Calculated properties

Within SevenNet-l3i5 (machine-learned potential), BaAl2SnO6 in P4/mmm (remark: without LO-TO splitting) is found to have a top optical phonon of 826 cm-1.
SnRb4O4 in P-1, triclinic was studied in DFT-PBE, where its lattice constant a equals 6.908 Å, its lattice constant b equals 6.915 Å, its lattice constant c equals 10.26 Å, its density equals 4.088 g/cm³, its mean distance to the nearest neighbour equals 2.374 Å and its shortest distance from Rb to its first shell of neighbours equals 2.809 Å. In experiments on SnRb4O4 (P-1), a = 6.773, b = 6.776, c = 10.122 Å (diffraction, on the paper's own axes).
Within SevenNet-l3i5 (machine-learned potential), MgNaSb in P4/nmm, tetragonal (-1.2% biaxial strain parallel to (001)) is found to have an energy relative to the unstrained cell of 1.250 meV/atom and a mean in-plane stress, positive in tension of -0.611 GPa.
Within DFT-r2SCAN, ordered MoSe1.5Te0.5 in P3m1, trigonal ((0001) in-plane biaxial strain of +1%, no out-of-plane cell relaxation) (remark: doubtful) is found to have a mean electron mass of 0.74 m_e.
Within DFT-PBEsol, AsSbSTe2 in Pm, monoclinic is found to have an energy of formation of -0.07 eV/atom.
Within PET-MAD-S 1.6 (machine-learned potential), ordered Mg0.4Zn0.6S0.6Se0.4 in R3m, rhombohedral is found to have a volume of 22.1 Å³/atom.
calcium titanium trioxide (CaTiO3) in P4mm, tetragonal was studied in DFT-PBE, where its volume equals 12.7 Å³/atom. In the lab, CaTiO3 (Pnma) shows a volume of 11.18 Å³/atom (diffraction).
yttrium (Y) in P6_3/mmc, hexagonal (6 GPa) was studied in DFT-PBEsol, where its density of states within about 0.2 eV of the Fermi level equals 1.773 states/eV per atom.
Within DFT-PBEsol, zinc-blende magnesium monosulfide (remark: without LO-TO splitting) is found to have a top optical phonon of 334 cm-1. As measured, MgS (Fm-3m) has a highest zone-centre phonon of 240 cm⁻¹ (infrared spectroscopy).
Within PET-OMAD-S (machine-learned potential), Al6Sb5As in Pm, monoclinic is found to have a volume of 28.0 Å³/atom.
Within PET-OMAD-S (machine-learned potential), MoCaBa2O6 in I4/m, tetragonal is found to have an elastic constant C44 of 34.34 GPa and a Poisson's ratio (Hill average) of 0.308.
Sr2TiSnO6 in Amm2 was studied in DFT-PBEsol, where its volume equals 12.7 Å³/atom.